Computed values

Crystal  Space group  System  Functional  Remark  Result  measured
chalcopyrite cadmium silicon phosphide  -  -  r2SCAN meta-GGA  -  electron band mass 0.34 m₀  -
cubic NaBa2O6Cl  Fm-3m  -  rSCAN  -  theoretical lowest direct band-gap energy E_dir 1.428 eV  -
monoclinic Mn3Pt5  P2/m  -1% biaxial strain in the (001) plane  GGA-PBEsol  -  electronic density of states near the Fermi level (within about 0.4 eV) 0.681 states/eV per atom; maximum spin magnetic moment on a single atom 3.566 Bohr magnetons; strain energy E_s 3.485 meV/atom; direction-averaged in-plane stress σ_ip (positive for tension) -3.977 GPa  -
hexagonal Sr4PdCuZn2  P-6m2  on the lattice of Ba4PdCuZn2  HSE06+D3(BJ)  -  theoretical electronic band gap 0.0 eV  -
RbClF6  R-3m  -  DFT-LDA  -  atomic volume 14 Å3/atom  -
orthorhombic Ag7Al  Pmmm  -  PET-OMAD-S (machine-learned potential)  -  lowest zone-centre optic mode frequency (negative when imaginary) 60.12 cm⁻¹  -
tetragonal VFeGa  I4mm  -  HSE06 hybrid DFT  without LO-TO splitting  ω_max(Γ) 398 cm⁻¹  -
monoclinic C3H3BrN2O3  P2_1/m  +0.5% biaxial strain in the (100) plane  MACE-MPA-0+D3(BJ) (machine-learned potential)  -  atomic volume 13 Å3/atom  -
orthorhombic CuAu2Sb  Pmmm  -  r2SCAN meta-GGA  -  formation energy per atom 0.2 eV per atom  -
tetragonal Ir2PdZn5  I4/mmm  -  GGA-PBEsol  -  atomic volume 13 Å3/atom  -
tetragonal MoCuAl2  P4/mmm  -1.2% biaxial strain in the (100) plane  DFT-LDA  -  electronic density of states near the Fermi level (within about 0.2 eV) 0.625 states/eV per atom; average band velocity magnitude at E_F 3.372 10⁵ m/s; strain energy E_s 2.778 meV/atom; direction-averaged in-plane stress σ_ip (positive for tension) -2.820 GPa  -
tetragonal Zr2IrPd3Si4  P-4m2  on the lattice of Zr2IrNi3Si4  DFT-LDA  -  electronic density of states near the Fermi level (within about 0.2 eV) 0.358 states/eV per atom  -
cubic IrCo2  Fd-3m  -  BEEF-vdW  -  bulk modulus B 231 GPa  -
trigonal In3AlSb3P  P3m1  -  r2SCAN meta-GGA  -  crystal density 5.092 g/cm3; mean nearest-neighbor separation 2.678 Å; cell parameter a 4.441 Å; length of lattice vector c 14.66 Å; average distance from the Sb site to its first coordination shell 2.755 Å  -
monoclinic FrCsAu6Se4  C2/m  +0.8% biaxial strain in the (010) plane  r2SCAN meta-GGA  doubtful: it relaxed to a cell whose proportions differ from the given one's by over 8%  atomic volume 32 Å3/atom  -
Sr2LaInTe4  P2/m  -  PET-OMat-S (machine-learned potential)  -  formation energy per atom -1.4 eV per atom  -
hexagonal SrAgAs  P-6m2  -  PET-OMAD-S (machine-learned potential)  -  lowest zone-centre optic mode frequency (negative when imaginary) 66.73 cm⁻¹  -
tetragonal MnNi2As  P4/mmm  -  GGA-PBEsol  -  cell parameter a 3.571 Å; length of lattice vector c 3.637 Å; crystal density 8.852 g/cm3; mean nearest-neighbor separation 2.525 Å; minimum first-shell distance around Ni 2.525 Å; maximum first-shell bond length around nickel 2.549 Å  -
monoclinic Pb3GeO8  P2  -3% biaxial strain in the (001) plane  r2SCAN meta-GGA  -  theoretical electronic band gap 0.0 eV  -
monoclinic LuHfZr2N4  P2/m  -  SevenNet-l3i5 (machine-learned potential)  -  Hill-averaged shear modulus G_H 125.9 GPa; E_Hill 321.9 GPa; Hill-averaged Poisson ratio 0.278; longitudinal acoustic velocity (polycrystalline average) 6.413 km/s; transverse acoustic velocity v_T in polycrystalline form 3.554 km/s; elastic-constant Debye temperature T_D 510.3 K  -
trigonal BaGe2Te3  P-3m1  -  r2SCAN meta-GGA  -  orientationally averaged effective hole mass (harmonic average) 1.750 m₀  -
rhombohedral Ta4MoTe10  R3m  -  PET-OMAD-S (machine-learned potential)  doubtful: it includes the strain energy of another functional's geometry  formation energy per atom -0.3 eV per atom  -
InSb  Cmcm  +1% biaxial strain in the (010) plane, other dimensions held  r2SCAN meta-GGA  -  electronic density of states near the Fermi level (within about 0.4 eV) 0.387 states/eV per atom; strain energy E_s 1.748 meV/atom; direction-averaged in-plane stress σ_ip (positive for tension) 0.864 GPa  -
Sr2ScAgO6  Fm-3m  -  GGA-PBEsol  doubtful  orientationally averaged effective hole mass (harmonic average) 1.210 m₀  -
monoclinic Cu2SiS3  Cc  +1.8% shear strain between [100] and [010]  GGA-PBEsol  -  theoretical lowest direct band-gap energy E_dir 1.182 eV  unstrained Cu2SiS3 (Cc): band gap 2.56 eV (powder)
BiSb2Te4  R-3m  -  r²SCAN+rVV10  without LO-TO splitting  ω_max(Γ) 136 cm⁻¹  -
orthorhombic Mn3Co2Ni7  Pmmm  -  PET-OMat-S (machine-learned potential)  without LO-TO splitting  ω_max(Γ) 284 cm⁻¹  -
hexagonal MnCoP  P-62m  -  GGA-PBEsol  without LO-TO splitting  ω_max(Γ) 436 cm⁻¹  -
cubic tribarium tungstate (Ba3WO6)  Fm-3m  -  MACE-MPA-0 (machine-learned potential)  -  atomic volume 18 Å3/atom  -
monoclinic HfWO5  Cm  -  r2SCAN meta-GGA  doubtful  orientationally averaged effective hole mass (harmonic average) 5.811 m₀  -
V5RhGa2  P-4m2  -  GGA-PBEsol  -  optical reflectance for 589 nm light 61.68 %; real refractive index (589 nm) 3.428; real refractive index (193 nm) 1.291  -
tetragonal manganese molybdate (MnMoO4)  P4/nbm  -  LAK  not the ground state  maximum spin magnetic moment on a single atom 4.540 Bohr magnetons  -